Simulation summary

When ZrTiSi2 (Pmn21) (+3% uniaxial strain along [100], other dimensions held) is calculated with PET-OMat-S (machine-learned potential), the strain energy E_s is 10.05 meV atom⁻¹ and the uniaxial stress (tension positive) is 6.618 GPa.

We ran DFT-PBEsol on AlCuTi2 (Pmmm, No. 47) and found that its ΔE_f is -0.25 eV atom⁻¹.

We ran DFT-PBEsol on Ga2Se2Te2Zn (C2, No. 5) and found that its crystallographic density D_x is 5.494 g/cm³, its avg. NN distance r_NN is 2.497 Å, its lattice parameter along the a axis is 8.025 Å, its unit-cell parameter b is 11.22 Å, its unit-cell edge length c is 5.751 Å and its conventional-cell β is 133.8 °.

We ran DFT (LDA) on K2CaC2O6 (R-3m) (-1.5% biaxial strain in the (0001) plane) and found that its directional harmonic mean hole mass ⟨1/m_h*⟩⁻¹ is 1.930 m₀, its strain energy E_s is 3.012 meV atom⁻¹ and its average of the two in-plane principal stresses (tension taken as positive) is -2.209 GPa.

When C6Co20MoW2 (Fm-3m, No. 225) is calculated with DFT-PBE, the magnetic moment is 0.35 μB/atom.

When Mn3Na2O8Ti (Cc, No. 9) is calculated with DFT-r2SCAN, the magnetic moment is 0.79 μB/atom.

We ran rev-vdW-DF2 on ClNPbZn (P3m1, No. 156) (+3% biaxial strain in the (0001) plane) and found that its strain perpendicular to the (0001) plane is -1.423 %.

When La3NbO7 (Cmcm, No. 63) (-2.4% uniaxial strain along [100]) is calculated with DFT-r2SCAN, the V/N is 14.9 Å³/atom. In experiments on unstrained La3NbO7 (Cmcm), the volume is 15.01 Å³/atom (diffraction).

We ran PET-OMat-S (machine-learned potential) on SrSbFeMnO6 (R3) (remark: without LO-TO splitting) and found that its highest-frequency Γ mode without LO–TO splitting is 590 cm-1.

When orthorhombic yttrium orthochromite (-2% biaxial strain in the (100) plane) is calculated with revTPSS (remark: not the ground state), the magnetic moment is 0.60 μB/atom.

When elemental selenium (P3121, No. 152) (at 1.5 GPa) is calculated with PBE+D3(BJ), the lattice parameter along the a axis is 3.937 Å, the unit-cell edge length c is 5.148 Å, the crystallographic density D_x is 5.692 g/cm³, the avg. NN distance r_NN is 2.455 Å and the average nearest-neighbor distance at the 6-coordinate Se site is 2.879 Å. As measured, Se (P3121) at ambient pressure has a = 4.3, c = 4.89 Å (diffraction). As measured, Se (phase not stated) at ambient pressure has a density of 4.8 g/cm³ (given as specific gravity).

We ran DFT-PBE on CuMgO2 (P-6m2, No. 187) and found that its crystallographic density D_x is 4.441 g/cm³, its avg. NN distance r_NN is 2.032 Å, its lattice parameter along the a axis is 3.519 Å, its unit-cell edge length c is 4.178 Å and its average nearest-neighbor distance at the 4-coordinate Cu site is 2.046 Å.

We ran DFT-PBE on Pb6S3SeTe2 (C2/m, No. 12) (-1% biaxial strain in the (100) plane) (remark: doubtful) and found that its directional harmonic mean hole mass ⟨1/m_h*⟩⁻¹ is 0.134 m₀.

When kalsilite (AlKO4Si) (P63, No. 173) (+2% biaxial strain in the (0001) plane) is calculated with DFT-PBE, the V/N is 15.4 Å³/atom. In the lab, unstrained AlKO4Si (P63) shows a volume of 14.35 Å³/atom (diffraction).

When Ba3Nb2O9Zr (Cmmm, No. 65) is calculated with DFT-r2SCAN, the density of states within about 0.4 eV of the Fermi energy is 0.204 states/eV per atom.

We ran revTPSS on TaW3 (P2/m, No. 10) and found that its density of states within about 0.2 eV of the Fermi energy is 0.345 states/eV per atom and its Fermi-surface average of v_F is 7.683 10⁵ m/s.

We ran DFT-PBE on ordered W0.5Mo0.5N (Imm2, No. 44) (-2.4% uniaxial strain along [010]) and found that its lattice parameter along the a axis is 2.894 Å, its unit-cell parameter b is 5.619 Å, its unit-cell edge length c is 15.06 Å, its crystallographic density D_x is 12.53 g/cm³, its avg. NN distance r_NN is 2.168 Å and its minimum first-shell coordination distance d_min of N is 2.155 Å.

When CVW (Pna21, No. 33) is calculated with PET-OMat-S (machine-learned potential), the V/N is 11.8 Å³/atom.

We ran HSE06@PBE on beta-NaFeO2-type zinc germanium dinitride (-1.5% biaxial strain in the (001) plane) and found that its computed min. direct gap is 3.328 eV. As measured, unstrained ZnGeN2 (Pna21) has a band gap of 3.4 eV (direct).

When O4TiV (I-4m2, No. 119) (started as F222) is calculated with DFT-PBE, the density of states within about 0.2 eV of the Fermi energy is 0.549 states/eV per atom, the electron spin polarization in an energy window around E_F is 95.46 %, the maximum site-projected spin moment is 0.977 Bohr magnetons and the energy relative to the I-4m2 phase is 0.00 meV atom⁻¹.

We ran PBE+D3(BJ) on HfSnTe4 (P-3m1, No. 164) and found that its C33 is 38.61 GPa, its C44 is 8.53 GPa and its ν_H is 0.300.

When cubic PbHfO3 (Pm-3m) (started as Pm-3m) is calculated with AM05 (remark: doubtful: it includes the strain energy of another functional's geometry), the ΔE_f is -2.49 eV atom⁻¹.

When O4TaW (P-421m, No. 113) is calculated with DFT-PBEsol, the density of states within about 0.4 eV of the Fermi energy is 0.377 states/eV per atom.

When Ga2Th (P6/mmm, No. 191) (+1.5% biaxial strain in the (0001) plane, other dimensions held) is calculated with DFT-PBEsol, the density of states within about 0.2 eV of the Fermi energy is 0.240 states/eV per atom, the Fermi-surface average of v_F is 4.259 10⁵ m/s, the strain energy E_s is 7.499 meV atom⁻¹ and the average of the two in-plane principal stresses (tension taken as positive) is 3.579 GPa.